First-principles data

formula; symmetry; system; method; remark; net magnetic moment μ [μ_B/atom]; measured
V3WSe6Te2; P3m1; at the lattice parameters of WMo3Se6Te2; DFT-PBEsol; -; 0.18; -
L10 platinum manganese; -; +2% (001) biaxial strain; RPBE; -; 0.00; -
Al4MgCoO8; F-43m; -; AM05; -; 0.21; -
MnTe; P63/mmc; +1% uniaxial strain along [11-20]; TPSS; not the ground state; 1.95; -
PtCoFeTi; P4mm; +3% [110] uniaxial strain; DFT-PBE; -; 0.85; -
Gd2CuO4; I4/mmm; -1% uniaxial strain along [001]; DFT-PBE; -; 2.00; -
V2ScSbO6; R3; -; PBE+U; -; 0.00; -
RbFe2O6; Fd-3m; on the lattice of RbOs2O6; DFT-PBEsol; -; 0.78; -
V2S2SeTe; -; sheet; RPBE; -; 0.29; -
GaNiPtMn; F-43m; -; DFT (r2SCAN); -; 1.16; -
Al2Co3GeO8; Imm2; -2.25% [100] uniaxial strain; DFT-PBE; -; 0.09; -
Ag2MnSn; Fm-3m; -; TPSS; -; 1.05; -
MnNi2V2O8; Cmce; -; DFT (r2SCAN); -; 0.69; -
L10 NiFe; -; -1% [110] uniaxial strain; DFT-PBEsol; -; 1.56; unstrained NiFe (alloy, Fm-3m): saturation moment per atom 1.64 μB (magnetic induction)
FeBiLaScO6; R3; ε = +1.5% along [0001], all other strain components zero; DFT-PBEsol; not the ground state; 0.50; -
Be2TaVP2; P-6m2; -; DFT-PBEsol; -; 0.13; -
FeRuBr6; -; two-dimensional crystal, biaxially strained in plane by -0.8%; DFT-PBEsol; doubtful; 0.47; -
SnCuCe; P6_3mc; at the lattice parameters of CeAgSn; DFT (r2SCAN); -; 0.34; unstrained SnCuCe (P63mc): saturation moment per atom 0.3333 μB (in a saturating field, 5 K, VSM magnetisation at 80 kOe)
Cu3Pt2Co3; P-4m2; -; BLYP; -; 0.73; -
NiPtCoFe3; P3m1; -1.5% (0001) biaxial strain; DFT-PBEsol; -; 1.58; -
FeB2N3; R32; moments aligned ferromagnetically; DFT (LDA); -; 0.12; -
CuNi; C2/m; -; DFT-PBEsol; -; 0.13; -
ThCr2Si2-type Co2LaP2; -; moments aligned ferromagnetically; DFT (r2SCAN); -; 0.22; Co2LaP2 (I4/mmm): saturation moment per atom 0.16 μB
magnesium thiochromite; Fd-3m; under an applied pressure of 5 GPa; vdW-DF-cx; -; 0.86; -
MoSnO4; Cmmm; +1.2% shear strain between [010] and [100]; DFT-PBE; -; 0.00; -
MoV2WO10; -; two-dimensional crystal; HSEsol; -; 0.14; -
RuZrBa2O6; Fm-3m; -; WC; -; 0.20; -
L10 PtCo; -; -; DFT-PBE; -; 1.14; net moment 1.2 μB/atom
layered perovskite SRO214; I4/mmm; +2% (100) biaxial strain; DFT-PBE; doubtful; 0.04; -
BiGaFe3Cr3; Pm; -; DFT-PBEsol; -; 0.90; -
ZnNi; P4/mmm; at the lattice parameters of PdZn; RPBE; -; 0.00; -
NiCoFe6; P4/mmm; at the lattice parameters of Fe6PtNi; WC; -; 2.22; -